Calculated properties

| compound | space group | case | method | volume per atom [A^3/atom] | observed |
|---|---|---|---|---|---|
| tetragonal La2MnAlO6 | P4/mmm | under 5 GPa | PBE | 11.2 | - |
| rhombohedral CePbGa2O6 | R32 | [0001] axis strained uniaxially by -2.25% | PBE | 12.0 | - |
| monoclinic InBAl2As4 | Pm | - | SevenNet-0 (machine-learned potential) | 22.0 | - |
| orthorhombic KLaHf2O6 | Amm2 | initial symmetry: Cm (No. 8) | PBE | 14.1 | - |
| NiFe | Pm-3m | - | RPBE | 12.0 | NiFe (P4/mmm): volume = 11.49 Å³/atom (diffraction) |
| hexagonal Y2ScAlO6 | P-6m2 | under 3 GPa | PBE | 12.7 | - |
| orthorhombic InGaS2 | I222 | - | PBE | 24.0 | - |
| Na2NF | P-6m2 | at 5 GPa | PET-OMat-S (machine-learned potential) | 13.3 | - |